Within r2SCAN+rVV10, orthorhombic Ba3SiO (Pnma) is found to have a thermal expansion at 300 K (a) of 3.8 ppm/K, a thermal expansion at 300 K (b) of 13.4 ppm/K and a thermal expansion at 300 K (c) of 19.0 ppm/K. orthorhombic FeAl3Si2 (Pbcn) was studied in r2SCAN meta-GGA, where its thermal expansion at 300 K (a) equals 9.8 ppm/K, its thermal expansion at 300 K (b) equals 9.9 ppm/K and its thermal expansion at 300 K (c) equals 11.6 ppm/K. Within r2SCAN meta-GGA, orthorhombic Mo2CoB2 (Immm) is found to have a thermal expansion at 300 K (a) of 5.1 ppm/K, a thermal expansion at 300 K (b) of 5.7 ppm/K and a thermal expansion at 300 K (c) of 6.6 ppm/K. Within r2SCAN meta-GGA, orthorhombic V3B4 (Immm) is found to have a thermal expansion at 300 K (a) of 4.0 ppm/K, a thermal expansion at 300 K (b) of 7.7 ppm/K and a thermal expansion at 300 K (c) of 4.4 ppm/K. Within r2SCAN meta-GGA, hexagonal Y5Si3 (P63/mcm) is found to have a thermal expansion at 300 K (a) of 7.2 ppm/K, a thermal expansion at 300 K (b) of 7.2 ppm/K and a thermal expansion at 300 K (c) of 13.8 ppm/K. stannite Cu2HgGeS4 (I-42m) was studied in r2SCAN meta-GGA, where its thermal expansion at 300 K (a) equals 11.4 ppm/K, its thermal expansion at 300 K (b) equals 11.4 ppm/K and its thermal expansion at 300 K (c) equals 8.6 ppm/K. Within r2SCAN meta-GGA, Ti2GaN MAX phase is found to have a thermal expansion at 300 K (a) of 8.6 ppm/K, a thermal expansion at 300 K (b) of 8.6 ppm/K and a thermal expansion at 300 K (c) of 6.8 ppm/K. Zr3AlC2 MAX phase (P63/mmc) was studied in r2SCAN meta-GGA, where its thermal expansion at 300 K (a) equals 7.4 ppm/K, its thermal expansion at 300 K (b) equals 7.4 ppm/K and its thermal expansion at 300 K (c) equals 5.8 ppm/K. Experimentally, Zr3AlC2 (P63/mmc) has a linear thermal expansion coefficient of 7.6 10⁻⁶/K (polycrystal, in the basal plane, 298 to 673 K, variable-temperature XRD) and a linear thermal expansion coefficient of 9.5 10⁻⁶/K (polycrystal, along c, 298 to 673 K, variable-temperature XRD). Within r2SCAN meta-GGA, chalcopyrite BeSnAs2 (I-42d) is found to have a thermal expansion at 300 K (a) of 6.0 ppm/K, a thermal expansion at 300 K (b) of 6.0 ppm/K and a thermal expansion at 300 K (c) of 7.4 ppm/K. Within r2SCAN meta-GGA, tetragonal BaZnAsF (P4/nmm) is found to have a thermal expansion at 300 K (a) of 17.1 ppm/K, a thermal expansion at 300 K (b) of 17.1 ppm/K and a thermal expansion at 300 K (c) of 14.7 ppm/K. kagome-staircase Ni3V2O8 was studied in r2SCAN+U, where its thermal expansion at 300 K (a) equals 9.5 ppm/K, its thermal expansion at 300 K (b) equals 5.5 ppm/K and its thermal expansion at 300 K (c) equals 6.1 ppm/K. When Ni3V2O8 (Cmce) is measured, the linear thermal expansion coefficient is 8 10⁻⁶/K (295 K) and the linear thermal expansion coefficient is 8.656 10⁻⁶/K (powder, along c, 299 to 873 K, high-temperature X-ray diffraction). Within r2SCAN meta-GGA, monoclinic Fe2Al9 (P21/c) is found to have a thermal expansion at 300 K (a) of 23.0 ppm/K, a thermal expansion at 300 K (b) of 5.2 ppm/K and a thermal expansion at 300 K (c) of 18.0 ppm/K. gamma-Y2Si2O7 was studied in r2SCAN meta-GGA, where its thermal expansion at 300 K (a) equals -1.2 ppm/K, its thermal expansion at 300 K (b) equals 3.6 ppm/K and its thermal expansion at 300 K (c) equals 2.5 ppm/K. Experiment gives it a linear thermal expansion coefficient of 4 10⁻⁶/K (γ, approximate). orthorhombic NbNiGe (Pnma) was studied in r2SCAN meta-GGA, where its thermal expansion at 300 K (a) equals 7.6 ppm/K, its thermal expansion at 300 K (b) equals 11.2 ppm/K and its thermal expansion at 300 K (c) equals 7.2 ppm/K. Within r2SCAN meta-GGA, hexagonal LaCu2 (P6/mmm) is found to have a thermal expansion at 300 K (a) of 15.0 ppm/K, a thermal expansion at 300 K (b) of 15.0 ppm/K and a thermal expansion at 300 K (c) of 6.7 ppm/K. Within r2SCAN meta-GGA, hexagonal CaCdGe (P-62m) is found to have a thermal expansion at 300 K (a) of 17.9 ppm/K, a thermal expansion at 300 K (b) of 17.9 ppm/K and a thermal expansion at 300 K (c) of 17.7 ppm/K.